First-principles data

PBEsol run on MoPt₂Si₃ (Pmc2₁, orthorhombic) finished: average volume per atom = 14.6 Å³ per atom [lab value: volume = 14.57 Å³/atom (293 K, diffraction)]
r2SCAN run on BaPt₂Cu₃ (P6/mmm, hexagonal) finished: average volume per atom = 17.9 Å³ per atom
PBEsol run on HfIrCoIn (F4̄3m, cubic) finished: average volume per atom = 15.8 Å³ per atom
LDA run on zinc-blende boron phosphide finished: average volume per atom = 11.3 Å³ per atom [lab value: volume = 11.77 Å³/atom (diffraction)]
r2SCAN run on Ti₁₂ZnSn₃ (Im3̄m, cubic) finished: average volume per atom = 17.4 Å³ per atom
PBEsol run on Mg₂Pd₂Ga₃ (C2/m, monoclinic) finished: average volume per atom = 16.8 Å³ per atom
PBEsol run on Ag₂Cd₂Ga₂TeSe₅ (P1, triclinic) finished: average volume per atom = 26.6 Å³ per atom
HSE06 run on barium platinate (P6₃mc, hexagonal) finished: average volume per atom = 15.7 Å³ per atom
PET-OMat-S (machine-learned potential) run on SrAg4Ge2 (Cmmm) finished: average volume per atom = 21.0 Å³ per atom
PBEsol run on OsTlO3 (R-3) finished: average volume per atom = 16.3 Å³ per atom
r2SCAN run on Zn₆S₅Te (C2, monoclinic) finished: average volume per atom = 20.9 Å³ per atom
PBEsol run on Pt3Ag5 (Cmmm) finished: average volume per atom = 15.9 Å³ per atom
LDA run on Hf₂MoSi₂ (P4/mbm, tetragonal) finished: average volume per atom = 16.0 Å³ per atom
rigid-ion Morse (force field) run on hexagonal Gd2O3 (P-3m1) finished: average volume per atom = 14.9 Å³ per atom [lab value: Gd2O3 (Ia-3): volume = 15.80 Å³/atom (293 K, diffraction)]
PBEsol run on Ba₂BiSbO₆ (C2/m, monoclinic) finished: average volume per atom = 15.6 Å³ per atom [lab value: volume = 15.54 Å³/atom (diffraction)]
MEAM (force field) run on Nb₈Fe (Fmmm, orthorhombic) finished: average volume per atom = 17.2 Å³ per atom
MS1 run on FrRbK₂Br₄ (P2/m, monoclinic) finished: average volume per atom = 42.5 Å³ per atom
PBEsol run on Ca2Mg3ZnIn (P-1) finished: average volume per atom = 25.1 Å³ per atom
PET-MAD-S 1.6 (machine-learned potential) run on FrK₂H₃ (P3̄m1, trigonal) finished: average volume per atom = 26.7 Å³ per atom
EAM (force field) run on FeCo₃Pd₂ (P3̄m1, trigonal) finished: average volume per atom = 12.7 Å³ per atom
LDA run on InGaAs₂ (Cmmm, orthorhombic) finished: average volume per atom = 26.1 Å³ per atom
r2SCAN run on PdNi₂B (Cmcm, orthorhombic) finished: average volume per atom = 10.3 Å³ per atom
r²SCAN+rVV10 run on TaTiCo₄Al₁₀ (C2/m, monoclinic) finished: average volume per atom = 13.8 Å³ per atom
LDA run on Sr₆N₂BiSb (Fm3̄m, cubic) finished: average volume per atom = 26.4 Å³ per atom